Q: What does DFT (PBEsol) give for Si3 Sr5 (I4/mcm, No. 140) ((001)-plane biaxial strain: +1%)?
A: The energy relative to the unstrained cell is 1.093 meV/atom and the mean in-plane stress, positive in tension is 0.641 GPa.

Task: estimate the MACE-MPA-0+D3(BJ) (machine-learned potential) result for Lu2InGaSe6 (P-6m2).
Answer: elastic constant C44 23.65 GPa, Poisson's ratio (Hill average) 0.404, longitudinal speed of sound in a polycrystal 3.492 km/s, transverse speed of sound in a polycrystal 1.402 km/s and elastic Debye temperature 159.1 K

Task: estimate the r²SCAN+rVV10 result for C2 Pb1 Si1 (P3m1, No. 156) (remark: without LO-TO splitting).
Answer: top optical phonon 812 cm⁻¹

Q: What does PET-OMAD-S (machine-learned potential) give for In3Al2BN6 (Cm)?
A: The volume is 12 Å³ per atom.

Task: estimate the DFT (PBE) result for Co1 Rh1 (R-3m, No. 166).
Answer: density 10.54 g/cm³, mean distance to the nearest neighbour 2.601 Å, lattice constant a 2.643 Å, lattice constant c 12.63 Å and mean distance from the Rh site to its 12 nearest neighbours 2.622 Å

Task: estimate the r2SCAN meta-GGA result for stishovite (SiO2) (P42/mnm) (+1.2% shear strain between [001] and [100]).
Answer: calculated smallest direct gap 5.706 eV
When unstrained SiO2 (P42/mnm) is measured, the optical gap is 8.75 eV (single crystal, 290 K, optical absorption threshold).

Q: What does vdW-DF-cx give for a sheet of CoNiBr4?
A: The largest spin moment on one atom is 2.412 μB.

Task: estimate the HSE06@PBE result for Ga1 N1 O4 (P3_221, No. 154) (lattice fixed to that of AlNO4).
Answer: calculated smallest direct gap 5.963 eV